{"compound": "LaPt8PbB2", "space_group": "P6/mmm, no. 191", "method": "r²SCAN", "average volume per atom [Å3/atom]": 16.7}
{"compound": "ScGeTe4", "space_group": "Cmc21, no. 36", "method": "r²SCAN0", "average volume per atom [Å3/atom]": 30.9}
{"compound": "Mn6CoRu", "space_group": "C2/m, no. 12", "method": "r²SCAN", "average volume per atom [Å3/atom]": 13.4}
{"compound": "Ca6FeSb2", "space_group": "P-62m, no. 189", "method": "r²SCAN", "average volume per atom [Å3/atom]": 31.3}
{"compound": "CaMn3Al9", "space_group": "C2/m, no. 12", "method": "r²SCAN", "average volume per atom [Å3/atom]": 16.0}
{"compound": "Ge2Te3", "space_group": "P-31m", "method": "rev-vdW-DF2", "average volume per atom [Å3/atom]": 29.5}
{"compound": "Ge4Te3S", "space_group": "Pc", "method": "r²SCAN+rVV10", "average volume per atom [Å3/atom]": 26.1}
{"compound": "Sc3SnB", "space_group": "Pm-3m, no. 221", "experimental value": "volume 19.10 Å³/atom (diffraction)", "method": "r²SCAN+rVV10", "average volume per atom [Å3/atom]": 19.9}
{"compound": "CdAl2O(BO3)2", "space_group": "R32, no. 155", "method": "r²SCAN", "average volume per atom [Å3/atom]": 12.8}
{"compound": "MgCoGa", "space_group": "Cmcm, no. 63", "method": "r²SCAN", "average volume per atom [Å3/atom]": 14.6}
{"compound": "SrIr2In5", "space_group": "Immm", "method": "r²SCAN", "average volume per atom [Å3/atom]": 23.4}
{"compound": "Pr2Fe2Si2C", "space_group": "C2/m, no. 12", "method": "r²SCAN", "average volume per atom [Å3/atom]": 17.6}
{"compound": "zircon-type YAsO4", "experimental value": "volume 12.40 Å³/atom (diffraction)", "method": "r²SCAN", "average volume per atom [Å3/atom]": 13.1}
{"compound": "Cu2ZnSnTeSe3", "space_group": "Cm, no. 8", "method": "HSEsol", "average volume per atom [Å3/atom]": 23.9}
{"compound": "Co2SiO4", "space_group": "Imma", "experimental value": "volume 9.87 Å³/atom (diffraction)", "method": "r²SCAN+U", "average volume per atom [Å3/atom]": 9.9}
{"compound": "Ca2TiTaO6", "space_group": "P21/m, no. 11", "method": "r²SCAN", "average volume per atom [Å3/atom]": 11.8}
{"compound": "HfTiRu2", "space_group": "P4/mmm", "method": "r²SCAN", "average volume per atom [Å3/atom]": 15.7}
{"compound": "Hf3Al3C5", "space_group": "P63/mmc, no. 194", "method": "r²SCAN", "average volume per atom [Å3/atom]": 11.9}
{"compound": "Sc3In5", "space_group": "Cmmm, no. 65", "method": "r²SCAN", "average volume per atom [Å3/atom]": 22.5}
{"compound": "Ca3LaCr2Ti2O12", "space_group": "P1, no. 1", "method": "r²SCAN", "average volume per atom [Å3/atom]": 11.1}
{"compound": "Ca4CdO5", "space_group": "C2/m, no. 12", "method": "r²SCAN", "average volume per atom [Å3/atom]": 13.6}
{"compound": "zincblende ZnS", "space_group": "F-43m, no. 216", "experimental value": "volume 19.84 Å³/atom (diffraction)", "method": "r²SCAN+rVV10", "average volume per atom [Å3/atom]": 19.3}
{"compound": "K12Au5Bi", "space_group": "Immm, no. 71", "method": "r²SCAN", "average volume per atom [Å3/atom]": 39.8}
{"compound": "Cu4O3", "space_group": "I41/amd, no. 141", "experimental value": "volume 12.09 Å³/atom (diffraction)", "method": "GGA-PBEsol", "average volume per atom [Å3/atom]": 11.7}
{"compound": "NaPF6", "space_group": "Fm-3m, no. 225", "experimental value": "volume 13.79 Å³/atom (diffraction)", "method": "r²SCAN", "average volume per atom [Å3/atom]": 14.6}
{"compound": "Zr2FeCo3", "space_group": "R-3m", "method": "r²SCAN", "average volume per atom [Å3/atom]": 14.3}
{"compound": "NiAsO3", "space_group": "P21/c", "method": "r²SCAN+U", "average volume per atom [Å3/atom]": 12.0}
{"compound": "Ba3ZrNb2O9", "space_group": "P-3m1", "method": "r²SCAN", "average volume per atom [Å3/atom]": 14.1}
{"compound": "Sr2Bi2S5", "space_group": "Pnma, no. 62", "method": "r²SCAN+rVV10", "average volume per atom [Å3/atom]": 26.0}
{"compound": "Bi3InS6", "space_group": "P21/m, no. 11", "method": "rev-vdW-DF2", "average volume per atom [Å3/atom]": 25.6}
{"compound": "Th3Pd2Si4", "space_group": "C2/m, no. 12", "method": "r²SCAN", "average volume per atom [Å3/atom]": 21.1}
{"compound": "Ca5P3H", "space_group": "P63/mcm, no. 193", "method": "r²SCAN+rVV10", "average volume per atom [Å3/atom]": 21.2}